First-principles data

1. potassium trichloride (KCl3) (Pnma, no. 62): G0W0 with the Bethe-Salpeter equation (from r2SCAN) computed optical gap by G0W0 and the Bethe-Salpeter equation 3.02 eV, energy of the lowest direct exciton by G0W0 and the Bethe-Salpeter equation 3.11 eV, computed binding energy of the exciton that the optical gap counts 2.43 eV
2. potassium hydrogen sulfate (KHSO4) (P21/c, no. 14): G0W0 with the Bethe-Salpeter equation (from r2SCAN) computed optical gap by G0W0 and the Bethe-Salpeter equation 8.33 eV, energy of the lowest direct exciton by G0W0 and the Bethe-Salpeter equation 8.33 eV, computed binding energy of the exciton that the optical gap counts 1.42 eV
3. Rb2Sn2O3 (rubidium tin oxide) (I213, no. 199): G0W0 with the Wannier-Mott model (from r2SCAN) (remark: with the binding by the Wannier-Mott model) computed optical gap by G0W0 and the Bethe-Salpeter equation 2.68 eV
4. BeSiO3 (Aem2, no. 39): G0W0 with the Bethe-Salpeter equation (from r2SCAN) (remark: estimated for the indirect exciton, with the direct one at 8.55 eV) computed optical gap by G0W0 and the Bethe-Salpeter equation 8.35 eV
5. tetragonal strontium molybdate: G0W0 with the Bethe-Salpeter equation (from r2SCAN) computed optical gap by G0W0 and the Bethe-Salpeter equation 4.41 eV, energy of the lowest direct exciton by G0W0 and the Bethe-Salpeter equation 4.41 eV, computed binding energy of the exciton that the optical gap counts 1.81 eV
6. Be2B2O5 (Cmc21): G0W0 with the Bethe-Salpeter equation (from r2SCAN) (remark: estimated for the indirect exciton, with the direct one at 10.44 eV) computed optical gap by G0W0 and the Bethe-Salpeter equation 10.21 eV
7. potassium metaphosphate (KPO3) (P212121, no. 19): G0W0 with the Bethe-Salpeter equation (from r2SCAN) computed optical gap by G0W0 and the Bethe-Salpeter equation 7.58 eV, energy of the lowest direct exciton by G0W0 and the Bethe-Salpeter equation 7.61 eV, computed binding energy of the exciton that the optical gap counts 1.35 eV
8. NaAlTe2 (sodium aluminum telluride) (I4/mcm, no. 140): G0W0 with the Wannier-Mott model (from r2SCAN) (remark: with the binding by the Wannier-Mott model) computed optical gap by G0W0 and the Bethe-Salpeter equation 2.57 eV
9. strontium fluorosilicate (SrSiF6) (Fm-3m, no. 225): G0W0 with the Bethe-Salpeter equation (from r2SCAN) computed optical gap by G0W0 and the Bethe-Salpeter equation 10.33 eV, energy of the lowest direct exciton by G0W0 and the Bethe-Salpeter equation 10.33 eV, computed binding energy of the exciton that the optical gap counts 2.03 eV
10. Ba2ZrSnO6 (barium zirconium tin oxide) (P4/mmm, no. 123): G0W0 with the Wannier-Mott model (from r2SCAN) (remark: estimated for the indirect exciton, with the direct one at 4.58 eV, and with the binding by the Wannier-Mott model) computed optical gap by G0W0 and the Bethe-Salpeter equation 4.19 eV; vs measured: BaZr0.5Sn0.5O3 (alloy, Pm-3m): band gap 4.2 eV (UV-vis diffuse reflectance at room temperature)
11. LiLa2NbO6 (lithium lanthanum niobium oxide) (R-3, no. 148): G0W0 with the Bethe-Salpeter equation (from r2SCAN) computed optical gap by G0W0 and the Bethe-Salpeter equation 4.84 eV, energy of the lowest direct exciton by G0W0 and the Bethe-Salpeter equation 4.93 eV, computed binding energy of the exciton that the optical gap counts 0.90 eV
12. barium amide (Ba(NH2)2) (C2/m, no. 12): G0W0 with the Bethe-Salpeter equation (from r2SCAN) computed optical gap by G0W0 and the Bethe-Salpeter equation 4.10 eV, energy of the lowest direct exciton by G0W0 and the Bethe-Salpeter equation 4.10 eV, computed binding energy of the exciton that the optical gap counts 0.57 eV
13. GaAlP2O8 (C2, no. 5): G0W0 with the Bethe-Salpeter equation (from r2SCAN) computed optical gap by G0W0 and the Bethe-Salpeter equation 7.68 eV, energy of the lowest direct exciton by G0W0 and the Bethe-Salpeter equation 7.68 eV, computed binding energy of the exciton that the optical gap counts 1.26 eV
14. orthorhombic potassium thioantimonate: G0W0 with the Bethe-Salpeter equation (from r2SCAN) computed optical gap by G0W0 and the Bethe-Salpeter equation 3.36 eV, energy of the lowest direct exciton by G0W0 and the Bethe-Salpeter equation 3.36 eV, computed binding energy of the exciton that the optical gap counts 0.98 eV